Computed values

r2SCAN run on TaO2 [Fm-3m] finished: volume = 10 A^3/atom [measured: TaO2 (I41/a): volume 11.31 Å³/atom (diffraction)]
r2SCAN+rVV10 run on Rh3SbTe5 [Pmn21] finished: density = 8.40 g/cc, energy relative to competing phases = 7 meV/atom, cohesive energy per atom = 4.14 eV per atom, Fermi-level density of states = 0.17 per eV per atom
r2SCAN+rVV10 run on Al2O2(CO3) [P-1] finished: density = 2.99 g/cc, energy relative to competing phases = 35 meV/atom, cohesive energy per atom = 6.27 eV per atom
r2SCAN run on Sr2AlS3 [C2/m] finished: net spin moment = 0.0 μB/atom
r2SCAN run on Sr2AgF7 [P2_1/c] finished: net spin moment = 0.0 μB/atom
r2SCAN run on Tl2BaGeTe4 [I-42m], (310) face finished: surface energy σ = 0.2 J m-2
r2SCAN run on CrVO4-type gallium phosphate finished: heat of formation = -2.3 eV per atom [measured: GaPO4 (trigonal, P3121): formation enthalpy -1413 kJ/mol]
r2SCAN run on SrCaSc2O5 [Pnma] finished: volume = 13 A^3/atom
r2SCAN run on Sc2MoO6 [P321] finished: density = 4.47 g/cc, energy relative to competing phases = 34 meV/atom, cohesive energy per atom = 6.49 eV per atom
r2SCAN run on titanium disulfide [Pnma] finished: net spin moment = 0.0 μB/atom
r2SCAN run on AlO(NO3) [P6_1] finished: density = 1.97 g/cc, energy relative to competing phases = 43 meV/atom, cohesive energy per atom = 4.72 eV per atom
r2SCAN run on Ge2C [P4_2/ncm] finished: density = 5.49 g/cc, energy relative to competing phases = 399 meV/atom, cohesive energy per atom = 4.73 eV per atom
r2SCAN+rVV10 run on α-aluminum arsenate, (01-11) face finished: surface energy σ = 1.1 J m-2
the RPA on the volume (on r2SCAN's orbitals) run on lithium tetrachloroaluminate [I-4] finished: V_0 (RPA) = 25.65 A^3/atom [measured: LiAlCl4 (P21/c): volume 24.63 Å³/atom (diffraction)]
r2SCAN run on VRu2B [P2_1/m] finished: volume = 11 A^3/atom
r2SCAN+U run on Fe3GaO6 [R-3m] finished: net spin moment = 0.0 μB/atom
derived from AFQMC on cohesion (with the RPA's size correction) run on zinc orthotellurate [R3] finished: correlation part of the cohesive energy = 1.91 eV per atom
r2SCAN+rVV10 run on K5Ti6Te12 [Pm], (010) face finished: surface energy σ = 0.4 J m-2
r2SCAN+rVV10 run on RuSiO5 [C2/c] finished: heat of formation = -1.6 eV per atom
r2SCAN run on FePaO4 [I4_1/amd] finished: shear modulus μ = 55 GPa, modulus of elasticity in tension = 151 GPa
PBEsol run on MoFe3Al6Si2 [P4/nmm], (111) face finished: surface energy σ = 2.0 J m-2
r2SCAN run on FeAuSi2 [C222_1] finished: net spin moment = 0.0 μB/atom
r2SCAN+rVV10 run on La2MgPtSe5 [P2_1/c] finished: theoretical energy gap = 1.3 eV
PBEsol+DMFT at 600 K with a fixed double counting, paramagnetic run on WMn5Al6Si6 [P4mm], double counting: fixed, bands: pbesol, kelvin: 600 finished: band gap of the paramagnetic state from DMFT = 0.0 eV, m*/m_band (DMFT) = 1.11, DMFT Sommerfeld coefficient per mole of formula units = 5.8 mJ/(mol K²), largest long-lived local moment of the paramagnet along a single axis from dynamical mean-field theory = 0.12 μB, max. local √⟨m_z²⟩ (DMFT) = 1.76 μB
r2SCAN run on Fe3Al3Ge4 [Im-3m] finished: density = 5.94 g/cc, energy relative to competing phases = 204 meV/atom, cohesive energy per atom = 3.97 eV per atom, Fermi-level density of states = 0.31 per eV per atom
r2SCAN run on Ti7Ge [Cm] finished: density = 5.10 g/cc, energy relative to competing phases = 37 meV/atom, cohesive energy per atom = 4.80 eV per atom, Fermi-level density of states = 0.59 per eV per atom
r2SCAN+rVV10 run on NaLiMgTe2 [P3m1] finished: net spin moment = 0.0 μB/atom
r2SCANh run on SrFe4V2O12 [R3m] finished: theoretical energy gap = 2.8 eV
r2SCAN run on Zn2MoO5 [P-1] finished: density = 5.08 g/cc, energy relative to competing phases = 53 meV/atom, cohesive energy per atom = 4.69 eV per atom
spin-polarised G0W0 from HSE06 (with r2SCAN+U's spin-orbit coupling added) run on Fe3In2O6 [P-1], start: HSE06 finished: fundamental gap from one-shot GW on top of HSE06 including spin–orbit effects = 1.73 eV, conduction-band-edge exchange splitting ΔE_ex (G₀W₀/HSE06 + SOC) = 0.00 eV, HSE06+G0W0+SOC energy of the lowest empty d level relative to the conduction band minimum = 2.71 eV
r2SCAN run on Cu5InTe4 [P1] finished: volume = 24 A^3/atom
r2SCAN run on Mg2TaO4 [Pmma] finished: volume = 11 A^3/atom